When YTaO4 (M' monoclinic, P2/c) is measured, the formation enthalpy is -2067 kJ/mol (powder, 298 K, oxide melt solution calorimetry with literature oxide enthalpies). With PBEsol, we obtain for yttrium tantalate (Cmc2_1) a formation energy from the elements of -3.3 eV/atom. Calculations on Ag2GaBiGeO6 (C2) with HSE06+BSE yield a median ħω of optical transitions of 6.262 eV. With SevenNet-0 (machine-learned potential), we obtain for Cs2SbF6 (Fm-3m) a GH of 4.60 GPa, a polycrystalline Young's modulus (Hill) of 12.23 GPa, a C11 of 17.81 GPa, a C12 of 8.94 GPa, a C44 of 4.72 GPa and a ν (Hill average) of 0.329. With r2SCAN+rVV10, we obtain for Ni12AlAs3 (P4/mmm) an atomic volume of 11 Å³ per atom.